Simulation summary

[HSE06+D3(BJ)] rhombohedral CaS₂C₂O₆Br₆ (R-3): calculated band gap = 4.50 eV
[HSE06] tetragonal Ni₃P₂ (P-4m2), uniaxial strain ∥ [100]: +2%: calculated band gap = 0.00 eV
[PBEsol+DMFT] trigonal Co₂FeHf₃ (P-3m1): calculated band gap = 0.00 eV
[sX-LDA] InAlSe2 (Cm): calculated band gap = 1.02 eV
[r²SCAN] La3Ni2Sn7 (Cmmm), -2.4% uniaxial strain along [010], other dimensions held: calculated band gap = 0.00 eV
[PBEsol0] trigonal SnHf₄S₉Se (P3m1): calculated band gap = 1.87 eV
[HISS] orthorhombic Np₂KSe₆ (Immm): calculated band gap = 0.00 eV
[HSE06] trigonal PdCr₂Te₆ (P-31m), uniaxial ε_[11-20] = +1%, ε_⊥ = 0: calculated band gap = 0.00 eV
[optB88-vdW] orthorhombic CoTaSe₅ (Cmcm): calculated band gap = 0.00 eV
[HSE06] monoclinic Zn₃MgSe₄ (Cm), ordered, space group Cm, 42% unlike pairs: calculated band gap = 2.56 eV
[HISS] Ba2CePuO6 (Fm-3m): calculated band gap = 3.95 eV
[PBEsol+DMFT] monoclinic Al₂Ag₃Cu₃Ni₂ (Pm): calculated band gap = 0.00 eV
[WC] BeCN2 (I-42d): calculated band gap = 4.44 eV
[r²SCAN] monoclinic Bi₄SrBaO₁₂ (C2/m), biaxially strained by +1.6% in the (001) plane: calculated band gap = 1.72 eV
[LDA (VWN)] trigonal AlGa₃Se₃S (P3m1), at p = 1.5 GPa: calculated band gap = 0.85 eV
[TASK] rhombohedral CS₁₄ (R-3m): calculated band gap = 3.37 eV
[rVV10] triclinic C₄H₄GaI₃N₂ (P-1), +1.6% biaxial strain parallel to (001), zero out-of-plane strain: calculated band gap = 2.11 eV
[vdW-DF3-opt2] orthorhombic MoBiN₃ (Ama2): calculated band gap = 0.70 eV
[HSE03] tetragonal Al₄Pd₅Y (P4/mmm): calculated band gap = 0.00 eV
[DSH] cubic double perovskite ZnUBa₂O₆: calculated band gap = 4.89 eV
[HSE06] orthorhombic tridymite (silica) (C222₁), biaxially strained by +2.4% in the (010) plane: calculated band gap = 7.29 eV [experiment: unstrained SiO2 (amorphous): band gap = 8.9 eV (approximate)]
[HSE06] WSi2 (Pnma): calculated band gap = 0.00 eV [experiment: WSi2 (hexagonal, P6222): band gap = 0.4 eV (film, resistivity vs temperature)]
[CAM-B3LYP] rhombohedral CB₄Cl₆O (R3m): calculated band gap = 8.55 eV
[HSE06] monoclinic FeCaOS (P2₁), using the CaFeOSe cell parameters: calculated band gap = 2.87 eV [experiment: unstrained FeCaOS (polar hexagonal layered, CaZnOS type, P63mc): band gap = 1.43 eV (powder, diffuse reflectance UV-visible spectroscopy)]
[r²SCAN+D3(BJ)] triclinic C₁₄H₄Se₁₂ (P-1), using the C₁₄H₄S₁₂ cell parameters: calculated band gap = 0.59 eV
[HSE12] trigonal WAlInO₆ (P-31c): calculated band gap = 4.50 eV
[HSE06+D3(BJ)] monoclinic C₁₈H₁₄N₂O₂Te₂ (P2₁/c): calculated band gap = 2.34 eV
[r²SCAN+SOC] tetragonal AlGaIn₂As₄ (I-42m): calculated band gap = 0.67 eV
[TM] tetragonal Al₂GaFe₅ (P4/mmm): calculated band gap = 0.00 eV
[HSE06] orthorhombic Al₂Mn₃B₂ (Cmmm), ferromagnetic order: calculated band gap = 0.00 eV
[PBEsol] tetragonal PbRh₂Cr (I4/mmm), biaxially strained by +2% in the (001) plane: calculated band gap = 0.00 eV
[r²SCAN-L] orthorhombic Au₅Pt₃ (Cmmm): calculated band gap = 0.00 eV